Calculated properties

With r2SCAN, quasi-harmonic to first order, we obtain for Ti6PdAs (#200) a mean linear thermal expansion at 300 K by r2SCAN of 9.7 10⁻⁶/K, a mean linear thermal expansion from 300 to 1000 K by r2SCAN of 10.4 10⁻⁶/K, a mean Grüneisen parameter at 300 K by r2SCAN of 1.60 and a thermal pressure coefficient at 300 K by r2SCAN of 3.97 MPa/K.
Calculations on Dy3YO6 (#206) with DFT-HSE06 yield an energy of formation of -3.72 eV per atom.
With DFT-r2SCAN, we obtain for Sc2Si4O11 (#15) an energy of formation of -3.26 eV per atom.
Calculations on MgSe2 (#58) with r2SCAN+rVV10 yield a density of 4.40 g/cm³, an energy above competing phases of 44 meV/atom and a cohesive energy of 3.37 eV/atom.
With HSE06+D3, of the electrons alone, at long wavelengths, we obtain for MoTe2 (R3m) a birefringence of 0.967 and a refractive index of 4.074. In the lab, MoTe2 (2H, P63/mmc) shows a refractive index of 3.3 (at 1550 nm, along c, spectroscopic ellipsometry). In the lab, MoTe2 (P63/mmc) shows a size of the birefringence of 1.54 (roughly, negative, for light of 1,550 nm, by spectroscopic ellipsometry, on exfoliated multilayer flakes).
With HSE06 with spin-orbit coupling, we obtain for BaMg2Bi2 (#164) an excess of the least direct gap over the band gap by HSE06 with spin-orbit coupling of 0.00 eV and a narrowing of HSE06's band gap by spin-orbit coupling of 0.64 eV.
With r2SCAN+rVV10, we obtain for K2PdTe (#63) a volume of 30.4 Å³ per atom.
Calculations on zinc blende MnSe with r2SCAN+rVV10 yield a largest atomic moment of 4.23 μB, a magnetisation of 0.00 T and a lead of parallel spins over the best other order of -149 meV per magnetic atom.